DFT results

Formula	Space group	System	Theory	Remark	Result	measured
CaInGaF6	P312	neutral H interstitial, 27-atom cell	HISS	doubtful	theoretical widest band gap in the vicinity of the Fermi level 2.299 eV	-
BaCu2O2	I41/amd	point defect Cd_Cu, 1 in 12	hybrid DFT (HSE06)	-	theoretical widest band gap in the vicinity of the Fermi level 1.338 eV; theoretical ε(lowest unoccupied) − ε(highest occupied) 0.765 eV; cell spin magnetic moment 0.999 Bohr magnetons; largest single-site spin moment (m_max) 0.177 Bohr magnetons	-
Hf3ZrS4Se4	P2/m	point defect V_Hf^0 (site 2 of 3), 24-atom cell	DFT (PBEsol)	-	theoretical widest band gap in the vicinity of the Fermi level 0.766 eV; theoretical ε(lowest unoccupied) − ε(highest occupied) 0.766 eV	-
Cs3KAu2P2	Pm	point defect V_Au^0, 32-atom cell	DSH	doubtful	theoretical widest band gap in the vicinity of the Fermi level 0.915 eV; theoretical ε(lowest unoccupied) − ε(highest occupied) 0.915 eV	-
rhombohedral barium metatitanate	-	point defect Sr_Ba, 1 in 7	PBEsol0	-	theoretical widest band gap in the vicinity of the Fermi level 4.567 eV; theoretical ε(lowest unoccupied) − ε(highest occupied) 4.567 eV	undoped BaTiO3 (tetragonal, P4mm): band gap = 3.3 eV
orthorhombic SiSe2	Ibam	Ru substituting for Si, 1 in 12	DD-r2SCANH	-	theoretical widest band gap in the vicinity of the Fermi level 2.233 eV; theoretical ε(lowest unoccupied) − ε(highest occupied) 2.233 eV; cell spin magnetic moment 2 Bohr magnetons; largest single-site spin moment (m_max) 1.351 Bohr magnetons	undoped SiSe2 (phase not stated): band gap = 2.4 eV
Pb4F7I	Cmcm	point defect V_Pb^0 (4-fold site), 24-atom cell	hybrid DFT (HSE06)	doubtful: a hybrid seldom loses a moment, so this one has probably kept a false state from its start	theoretical widest band gap in the vicinity of the Fermi level 4.354 eV; theoretical ε(lowest unoccupied) − ε(highest occupied) 0.000 eV; cell spin magnetic moment 0.000 Bohr magnetons; largest single-site spin moment (m_max) 0.001 Bohr magnetons	-
BaP2O4H4	Ccce	neutral H vacancy, 44-atom cell	rVV10	doubtful	theoretical widest band gap in the vicinity of the Fermi level 1.996 eV	-
Ba3SrNb2O9	P-3m1	-	hybrid DFT (HSE06)	-	theoretical widest band gap in the vicinity of the Fermi level 4.411 eV; theoretical ε(lowest unoccupied) − ε(highest occupied) 4.411 eV	-
CaOCl	-	point defect V_O^0 in a sheet, 24-atom cell	hybrid DFT (HSE06)	-	theoretical widest band gap in the vicinity of the Fermi level 5.457 eV; theoretical ε(lowest unoccupied) − ε(highest occupied) 5.457 eV	-
CaLa2O4	Fd-3m	neutral La vacancy, 28-atom cell	DFT (PBEsol)	doubtful	theoretical widest band gap in the vicinity of the Fermi level 3.337 eV	-
CaMoO4 (calcium molybdenum oxide)	C2/m	point defect W_Mo (site 1 of 2), 12.5% W	hybrid DFT (HSE06)	-	theoretical widest band gap in the vicinity of the Fermi level 5.706 eV; theoretical ε(lowest unoccupied) − ε(highest occupied) 5.706 eV	undoped CaMoO4 (tetragonal scheelite, I41/a): band gap = 4.5 eV (single crystal, optical absorption)
Ba2ScBiO6	Fm-3m	Sb substituting for Bi, 1 in 4	hybrid DFT (HSE06)	-	theoretical widest band gap in the vicinity of the Fermi level 3.628 eV; theoretical ε(lowest unoccupied) − ε(highest occupied) 3.628 eV	-
Sr2YAsO6	R-3	point defect V_O^0, 30-atom cell	M11	-	theoretical widest band gap in the vicinity of the Fermi level 8.527 eV; theoretical ε(lowest unoccupied) − ε(highest occupied) 8.527 eV	-
B5PAs2Sb2	Imm2	point defect O_i^0, 50-atom cell	DFT (PBEsol)	-	theoretical widest band gap in the vicinity of the Fermi level 0.401 eV; theoretical ε(lowest unoccupied) − ε(highest occupied) 0.401 eV	-
Rb2AsP2	Fmmm	point defect V_Rb^0 (8-fold site), 50-atom cell	DFT (r2SCAN)	doubtful: the moment doesn't fit the electron count, so bands are partly filled on this k-mesh	theoretical widest band gap in the vicinity of the Fermi level 0.916 eV; theoretical ε(lowest unoccupied) − ε(highest occupied) 0.000 eV	-
Ga7AlSe6S2	P3m1	point defect Te_S (next to 3 Ga), 1 in 6	rVV10	-	theoretical widest band gap in the vicinity of the Fermi level 0.658 eV; theoretical ε(lowest unoccupied) − ε(highest occupied) 0.658 eV	-
ScSb3Se3Te3	Cm	-	rVV10	-	theoretical widest band gap in the vicinity of the Fermi level 0.241 eV; theoretical ε(lowest unoccupied) − ε(highest occupied) 0.241 eV	-
monoclinic indium digermanate	-	-	B3PW91	-	theoretical widest band gap in the vicinity of the Fermi level 4.132 eV; theoretical ε(lowest unoccupied) − ε(highest occupied) 4.132 eV	band gap = 4.43 eV
ordered Cs1.5Rb0.5Te	P-4m2	point defect Br_Te, 1 in 8	hybrid DFT (HSE06)	-	theoretical widest band gap in the vicinity of the Fermi level 1.971 eV; cell spin magnetic moment 1 Bohr magnetons; largest single-site spin moment (m_max) 0.006 Bohr magnetons	-
Ge4S2SeTe	Cc	point defect Bi_Te, 1 in 4	rVV10	-	theoretical widest band gap in the vicinity of the Fermi level 0.285 eV; theoretical ε(lowest unoccupied) − ε(highest occupied) 0.000 eV	-
In2Ga5P2As5	P1	Cd substituting for In (next to 4 As), 1 in 4	hybrid DFT (HSE06)	-	theoretical widest band gap in the vicinity of the Fermi level 1.063 eV; theoretical ε(lowest unoccupied) − ε(highest occupied) 0.000 eV	-
2H-carborundum	P63mc	point defect Se_Si, 1 in 18	hybrid DFT (HSE06)	-	theoretical widest band gap in the vicinity of the Fermi level 1.236 eV; theoretical ε(lowest unoccupied) − ε(highest occupied) 0.518 eV	undoped SiC (2H, P63mc): band gap = 3.33 eV (indirect, exciton gap)
RbCaH3	Pm-3m	Y substituting for Ca, 1 in 8	BLYP	-	theoretical widest band gap in the vicinity of the Fermi level 3.164 eV; theoretical ε(lowest unoccupied) − ε(highest occupied) 0.000 eV	-
Ba2YB2O6Cl	P21/m	point defect La_Y, 1 in 4	HSEsol	-	theoretical widest band gap in the vicinity of the Fermi level 5.601 eV; theoretical ε(lowest unoccupied) − ε(highest occupied) 5.601 eV	-
Ga2Se2Te	I41md	point defect Pt_Ga, 1 in 16	DD-PBE0	-	theoretical widest band gap in the vicinity of the Fermi level 1.300 eV; theoretical ε(lowest unoccupied) − ε(highest occupied) 1.300 eV; cell spin magnetic moment 1 Bohr magnetons; largest single-site spin moment (m_max) 0.346 Bohr magnetons	-
M-type gadolinium orthotantalate	C2/c	point defect W_Gd, 1 in 4	hybrid DFT (HSE06)	-	theoretical widest band gap in the vicinity of the Fermi level 3.009 eV; theoretical ε(lowest unoccupied) − ε(highest occupied) 2.241 eV; cell spin magnetic moment 24 Bohr magnetons; largest single-site spin moment (m_max) 6.939 Bohr magnetons	-
Mg2Zn5S6Se	R3m	-	hybrid DFT (HSE06)	-	theoretical widest band gap in the vicinity of the Fermi level 2.930 eV; theoretical ε(lowest unoccupied) − ε(highest occupied) 2.930 eV	-
TiSi2C3	Cm	point defect V_C^0 (site 2 of 6), 48-atom cell	hybrid DFT (HSE06)	-	theoretical widest band gap in the vicinity of the Fermi level 0.853 eV; theoretical ε(lowest unoccupied) − ε(highest occupied) 0.853 eV; cell spin magnetic moment 2 Bohr magnetons; largest single-site spin moment (m_max) 0.444 Bohr magnetons	-
ε-indium(II) selenide	-	-	r2SCAN+D3(BJ)-ATM+SOC	-	theoretical widest band gap in the vicinity of the Fermi level 0.824 eV; theoretical ε(lowest unoccupied) − ε(highest occupied) 0.824 eV	band gap = 1.31 eV (4 K, near-band-edge photoluminescence peak)
GeSi5	P2/c	-	rev-vdW-DF2	-	theoretical widest band gap in the vicinity of the Fermi level 0.518 eV; theoretical ε(lowest unoccupied) − ε(highest occupied) 0.518 eV	-
In2Ga3AlP6	Pm	point defect Zn_Ga (site 2 of 3), 1 in 6	TASK	-	theoretical widest band gap in the vicinity of the Fermi level 2.182 eV; theoretical ε(lowest unoccupied) − ε(highest occupied) 0.000 eV	-